Calculated properties

1. Cu2MoBr6 [R-3], under biaxial strain of -1.2% in the (0001) plane: HSE06+D3(BJ) (remark: doubtful) calculated bandgap 0.37 eV
2. RuRh2Pt [I4/mmm]: DFT (LDA) calculated bandgap 0.00 eV
3. VMoN2 [Pnnm]: AM05 calculated bandgap 0.00 eV
4. TiMoS2Se2 [P-6m2]: hybrid DFT (HSE06) calculated bandgap 0.00 eV
5. Bi4O7 [P-1]: DFT (r2SCAN) calculated bandgap 1.53 eV; vs experimental value: band gap = 1.89 eV (optical gap quoted from earlier work)
6. BaCaZn2Sn2 [P-3m1]: DFT (PBEsol) calculated bandgap 0.00 eV
7. BaRaPdO3 [C2/c]: hybrid DFT (HSE06) calculated bandgap 1.57 eV
8. hcp Cd: optB86b-vdW calculated bandgap 0.00 eV; vs experimental value: band gap = 0 eV (a metal, no gap)